Computed values

SevenNet-l3i5 (machine-learned potential) gives Ni4BP (P4/mmm, #123) (remark: without LO-TO splitting) a top optical phonon of 476 cm-1. DFT-HSE06 gives Pd2Tl3 (P-3m1, #164) (biaxially strained by -0.8% in the (10-10) plane) (remark: without LO-TO splitting) a top optical phonon of 153 cm-1. SevenNet-0 (machine-learned potential) predicts that CdMoF6 (R-3) (remark: without LO-TO splitting) has a top optical phonon of 594 cm-1. DFT-PBEsol predicts that Sc2O3 (Pbcn, #60) (constrained to the In2O3 lattice) (remark: without LO-TO splitting) has a top optical phonon of 551 cm-1. Measurements on unstrained Sc2O3 (Ia-3) find a highest zone-centre phonon of 669 cm⁻¹ (powder, Raman). r2SCAN+D3(BJ) predicts that TeP2O6F2 (P-3, #147) (biaxially strained by +0.5% in the (0001) plane) (remark: without LO-TO splitting) has a top optical phonon of 1068 cm-1. DFT-PBEsol gives BaAgInGa2 (Imm2, #44) (remark: without LO-TO splitting) a top optical phonon of 175 cm-1. DFT-PBEsol gives RbCl3 (R-3m, #166) (remark: without LO-TO splitting) a top optical phonon of 273 cm-1. rev-vdW-DF2 gives CdI2-type HfTe2 (pressurized to 0.5 GPa) (remark: without LO-TO splitting) a top optical phonon of 182 cm-1. DFT-PBEsol predicts that NbNi2Sn (Fm-3m, #225) (remark: without LO-TO splitting) has a top optical phonon of 188 cm-1. MACE-MPA-0+D3(BJ) (machine-learned potential) gives LiHfNO (Pmmn, #59) (remark: without LO-TO splitting) a top optical phonon of 587 cm-1. PET-OMat-S+D3(BJ) (machine-learned potential) gives gamma-InSe (R3m, #160) (biaxially strained by +2.4% in the (0001) plane) (remark: without LO-TO splitting) a top optical phonon of 213 cm-1. Experimentally, unstrained InSe (gamma (layered), R3m) has a highest zone-centre phonon of 227 cm⁻¹ (Raman). DFT-r2SCAN predicts that HfCuGe (P63/mmc, #194) (remark: without LO-TO splitting) has a top optical phonon of 280 cm-1. DFT-r2SCAN gives Rb2InScS4 (P2/m, #10) (remark: without LO-TO splitting) a top optical phonon of 304 cm-1. PET-MAD-S 1.6+D3(BJ) (machine-learned potential) predicts that Rb4AlGa3Si2Ge2 (Imm2, #44) (+2.4% [001] uniaxial strain, lateral dimensions fixed) (remark: without LO-TO splitting) has a top optical phonon of 425 cm-1. MACE-MPA-0 (machine-learned potential) gives K2Sn2PSb (P3m1) (on the lattice of Rb2Sn2PSb) (remark: without LO-TO splitting) a top optical phonon of 235 cm-1. DFT-r2SCAN gives CaFeS2O8 (C2/m, #12) (remark: without LO-TO splitting) a top optical phonon of 1228 cm-1.